ZrGe2O6 (P42/mnm) | r2SCAN+rVV10 | net magnetic moment: 0.00 μB per atom
scandium titanium nitride ScTiN2 (R-3m) | PBEsol | net magnetic moment: 0.00 μB per atom
Mo5Mn intermetallic (P4/mmm), (2 0 1) slab | r2SCAN | surface energy: 3.03 J/m²
Y2AuSe (R-3m), temperature: 300 | Boltzmann equation in r2SCAN | mean width of the phonons, as a share of their frequency, at 300 K by the Boltzmann equation in r2SCAN: 1.70 % | share of the lattice thermal conductivity that is tunnelling between modes at 300 K by the Boltzmann equation in r2SCAN: 2.00 %
HoMgFe2Co2 intermetallic (Imm2) | r2SCAN+rVV10 | density: 7.94 g/cm³ | energy above competing phases: 119 meV/atom | states at Fermi level: 0.63 per eV per atom
sodium hafnium telluride NaHf3Te6 (P-3m1) | optB86b-vdW | net magnetic moment: 0.00 μB per atom
lanthanum nickel phosphide LaNi2P2 (I4/mmm) | first-order quasi-harmonic phonons in HSE06 (with r2SCAN's k-mesh correction) | volume at 300 K with vibrations by HSE06: 15.33 Å³ per atom | share of the positive part of the expansion at 300 K that modes with a negative Grüneisen parameter cancel, by HSE06: 0.00 % [lab value: volume 15.47 Å³/atom (diffraction)]
molybdenum silicide Mo2Si (I4/mcm), (1 1 2) slab | r2SCAN | surface energy: 2.48 J/m²
silver zinc indium selenide AgZnInSe3 (Cm), temperature: 900, bands: hse06 | Boltzmann transport at a constant relaxation time (r2SCAN's bands fitted to HSE06's, with spin-orbit coupling) | Seebeck coefficient without doping at 900 K: -332 μV/K
zinc indium tin oxide ZnIn2SnO6 (R3) | r2SCAN+rVV10 | density: 7.09 g/cm³ | energy above competing phases: 33 meV/atom | cohesive energy: 4.59 eV/atom
magnesium mercury telluride MgHgTe2 (R3m), (10-14) slab | r2SCAN+rVV10 | surface energy: 0.40 J/m²
rhombohedral Al4C3, temperature: 300, grain: 50, mass of: C, mass: 3.0 | Boltzmann equation in r2SCAN, with C's mass set to 3 | mean lattice thermal conductivity in grains of 50 nm at 300 K by the Boltzmann equation in r2SCAN, with one element's mass changed: 19.31 W/(m K)
alpha-quartz BeF2 (P3121), (10-11) surface | r2SCAN+U | ionization potential: 9.35 eV
Sc3SiSe2 (Immm) | r2SCAN | net magnetic moment: 0.00 μB per atom
Li6Mg (R-3), (21-30) surface | r2SCAN | surface energy: 0.58 J/m²
LiSmTe2 (R-3m) | HSE06 (remark: 4f levels left out) | theoretical least direct gap: 2.72 eV